First-principles data

Calculations on tetragonal Ti4Ag in I4/mmm, no. 139 with EAM (force field) yield a bulk modulus of 98 GPa.
Calculations on trigonal CuNi in P-3m1, no. 164 (2/2 SL) with EAM (force field) yield a volume of 11.5 Å³/atom.
Calculations on Ca6S5 in C2/m with PBEsol (remark: doubtful: the gap is so narrow that the bands may be inverted) yield a mean electron effective mass of 0.59 m_e.
With r2SCAN, we obtain for monoclinic Zr2TeSe in P21/c, no. 14 (2/2 SL) a density of 7.093 g/cm³, a mean distance to the nearest neighbour of 2.778 Å, a lattice constant a of 7.445 Å, a lattice constant b of 6.761 Å, a lattice constant c of 7.237 Å and a β of the conventional cell of 90.05 °.
Calculations on orthorhombic YTaIr2Sb2 in Pmn21, no. 31 with PBEsol (remark: doubtful: the result may have an error that comes from the set-up or the analysis) yield a hole mass (harmonic mean over directions) of 0.726 m_e.
Calculations on monoclinic La2TeSO2 in C2/m, no. 12 (4/4 SL) with r2SCAN yield a mean electron effective mass of 0.38 m_e.
Calculations on MgCu2SnSe2S2 in P222 (2 + 2 superlattice) with SCAN+rVV10 (remark: doubtful: it includes the strain energy of another functional's geometry) yield a formation energy of -0.65 eV/atom.
Calculations on monoclinic Co2Cu2NiAg in Cm, no. 8 (2/2 SL) with PBEsol yield a mean distance from Co to its 12 nearest neighbours of 2.533 Å and a mean distance from Cu to its 12 nearest neighbours of 2.570 Å.
With PBEsol, we obtain for orthorhombic RbKAuP in Ama2, no. 40 a volume of 28.9 Å³/atom.
Calculations on ThSi2-type USi2 with PBEsol yield a bulk modulus of 151 GPa.
Calculations on orthorhombic In3AsSb2 in F222, no. 22 with SOGGA yield a density of states within about 0.4 eV of the Fermi level of 0.425 states/eV per atom.
With BEEF-vdW, we obtain for tetragonal Co2HfSi2 in I4/mmm, no. 139 a density of states within about 0.4 eV of the Fermi level of 0.571 states/eV per atom.
Calculations on β-GaN with LDA yield a shear modulus (Hill average) of 111.6 GPa, a Young's modulus (Hill average) of 281.9 GPa, an elastic constant C11 of 286.4 GPa, an elastic constant C12 of 154.9 GPa, an elastic constant C44 of 159.0 GPa and a Poisson's ratio (Hill average) of 0.264. In experiments on GaN (F-43m), the C11 is 285 GPa (4.7 K, picosecond acoustics). In experiments on GaN (F-43m), the Young's modulus is 293 GPa (film, Berkovich nanoindentation), the C12 is 149 GPa (film, 515 nm, 295 K, surface Brillouin scattering) and the C44 is 157.7 GPa (film, 515 nm, 295 K, surface Brillouin scattering). In experiments on GaN (P63mc), the shear modulus is 118 GPa. In experiments on GaN (wurtzite, P63mc), the Poisson's ratio is 0.23.
With PBEsol+DMFT, we obtain for cubic Ti2FeRh in Fm-3m, no. 225 a largest lasting moment of a d shell in the paramagnet of 0.502 μB, a largest instantaneous moment of a d shell of 1.783 μB and a mass enhancement of the quasiparticles of 1.401.
Calculations on Mg2Pt2AlGa in P-6m2 (1 + 1 superlattice) with HSE06 yield a density of states within about 0.4 eV of the Fermi level of 0.250 states/eV per atom.
With SevenNet-l3i5 (machine-learned potential), we obtain for tetragonal Sc2NiPd in P4/mmm, no. 123 (1/1 SL) a volume of 17.1 Å³/atom.